Li8GeO6 (space group P63cm) by PBE (remark: doubtful: it includes the strain energy of another functional's geometry) → E$_{f}$ -1.9 eV atom⁻¹
WMoS2Se2 (space group P-6m2) by rev-vdW-DF2 (remark: without LO-TO splitting) → maximum zone-center phonon frequency (no LO-TO splitting) 417 cm⁻¹
TiSeN$_{2}$S (space group I-4m2), on the lattice of HfSeN2S by r2SCAN → average DOS within approximately ±0.2 eV of the Fermi level 0.689 states/eV per atom
MnCoPtNi (space group Pmm2) by PBEsol → E$_{f}$ 0.0 eV atom⁻¹
HfMnPb2Si2 (space group C2/m) by PBEsol → average volume per atom 20 Å^3/atom
GaAlAs$_{2}$ (space group Cm) by MACE-MPA-0 (machine-learned potential) → E$_{f}$ -0.4 eV atom⁻¹
Ba$_{2}$RuTaO$_{6}$ (space group P4/mmm) by MACE-MPA-0 (machine-learned potential) → E$_{f}$ -2.5 eV atom⁻¹
TeMoO$_{6}$ (space group P4/mbm) by HSE06@PBE → calculated minimum vertical band gap 2.127 eV
cubic SRO by PBEsol → compression modulus 182 GPa [lab value: SrRuO3 (Pnma): bulk modulus 171.7 GPa (polycrystal, 97% dense, ultrasonic pulse-echo)]
barium monosilicide (space group Cmcm), at 1.5 GPa by PBEsol → lowest ω$_{opt}$(Γ) (< 0 if imaginary) 76.77 cm⁻¹
RuIr$_{2}$VO$_{8}$ (space group Cmm2) by PET-OMat-S (machine-learned potential) → lowest ω$_{opt}$(Γ) (< 0 if imaginary) 169.4 cm⁻¹
tungsten disulfide, nanosheet, +4% biaxial strain in its plane by PBE → E$_{vac}$ − E$_{CBM}$ 4.6 eV
Hf4ZrS2Se8 (space group P-3m1), at 4.5 GPa by PBE+D3(BJ) → average volume per atom 22 Å^3/atom
CsRbClI (space group P4mm), -3.6% biaxial strain in the (001) plane by PBEsol (remark: doubtful) → m$_{h}$* (harmonic average over directions) 1.145 m_e
MgYLuGe2 (space group Cmmm) by PBEsol → ρ 6.833 g/cm^3, average nearest-neighbor distance 2.720 Å, unit-cell edge length a 10.01 Å, cell length b 10.14 Å, lattice parameter c 4.151 Å, mean distance between the yttrium site and the 15 closest atoms 3.311 Å
LaFe9Ga4B (space group I4/mcm) by PBE → net magnetic moment μ 1.1 μB per atom
VTiN2 (space group P-3m1) by LDA (remark: doubtful: it includes the strain energy of another functional's geometry) → E$_{f}$ -1.7 eV atom⁻¹
Cu$_{2}$InScO$_{4}$ (space group P-3m1) by r2SCAN → calculated energy band gap 1.1 eV
perovskite cesium cadmium fluoride, +2% uniaxial strain along [110] by GW (G₀W₀@PBE) → calculated minimum vertical band gap 7.309 eV
rutile GeO2 (space group P42/mnm), +2% biaxial strain in the (100) plane by MACE-MPA-0 (machine-learned potential) → average volume per atom 10 Å^3/atom [lab value: unstrained GeO2 (P42/mnm): volume 9.22 Å³/atom (diffraction)]
Mg2SiGeO6 (space group R3) by r2SCAN → ρ 4.477 g/cm^3, average nearest-neighbor distance 1.849 Å, unit-cell edge length a 4.913 Å, lattice parameter c 13.06 Å, mean distance between the silicon site and the 6 closest atoms 1.813 Å
rock salt aluminum nitride, +1.6% biaxial strain in the (111) plane by MEAM (force field) → average volume per atom 9 Å^3/atom [lab value: unstrained AlN (P63mc): volume 10.43 Å³/atom (diffraction)]
KInOS (space group Pmm2) by PBE → ρ 3.395 g/cm^3, average nearest-neighbor distance 2.347 Å, unit-cell edge length a 3.602 Å, cell length b 4.062 Å, lattice parameter c 6.750 Å, mean distance between the potassium site and the 2 closest atoms 2.631 Å
germanium disulfide (space group I-42d), +1% uniaxial strain along [110] by PBE → strain energy E$_{s}$ 0.083 meV per atom, σ$_{uniaxial}$ (tensile > 0) 0.193 GPa